Computed values

At the r2SCAN meta-GGA level, Sr2Pd2Al (Fdd2) shows a calculated E_gap of 0.00 eV.

According to r²SCAN+rVV10, Bi2HgS4 (C2/m) has a sliding energy barrier of 3.94 meV/Å² and a sliding energy barrier (higher value if there are two interlayer gaps) of 3.94 meV/Å².

At the VASP (r²SCAN) level, +0.6%-strained Si containing 5×10¹⁶ Ga atoms/cm³ shows a binding energy (BE) of 39.3 meV, a root mean square (RMS) radius of 2.68 nm and a carrier freezeout temperature (T_fo) of 143 K.

According to r²SCAN+rVV10, YInF₆ (P2₁/m, no. 11) (remark: or more) has a highest hole effective mass in any crystal direction of 50 mₑ.

Experiment gives PtAl (cubic chiral B20 (FeSi type), P213) a band gap of 0 eV (metallic, no gap). According to DFT (PBE), PtAl (Cmcm, no. 63) has a calculated E_gap of 0.00 eV.

According to r2SCAN meta-GGA, the (001) face of calcium magnesium silicide (P4/nmm, no. 129) has an ionization potential of 2.16 eV.

According to r2SCAN meta-GGA, an interstitial H atom in Ca₅Pt₃ (I4/mcm, no. 140) has a binding energy E_b of one inserted H atom of 0.60 eV, a ΔV on adding one H atom of -3.3 Å^3 and a total magnetic moment of the cell with one extra H atom relative to the pristine cell of 0.00 μ_B.

At the DFT (PBEsol) level, the cation-first junction between MgCdSe₂ and underlying In₂PAs held at +1.5% strain shows a magnitude of the barrier strain of 1.04 %.

According to r²SCAN+rVV10, Hg₂TiO₄ (Fddd, no. 70) has a net magnetic moment μ of 0.00 μ_B/atom.

According to our DFT code (r²SCAN), Ge, doped with 10^18.1 cm⁻³ Ga, grown at 575 °C (remark: an upper limit) has a base-10 logarithm of the compensating charge per cubic centimeter of 12.

According to r²SCAN+rVV10, the (11-20) face of beta-germanium nitride has a surface energy σ of 1.79 J m-2.

According to r2SCAN meta-GGA, LaAl₄ (I4/mmm, no. 139) has a net magnetic moment μ of 0.00 μ_B/atom.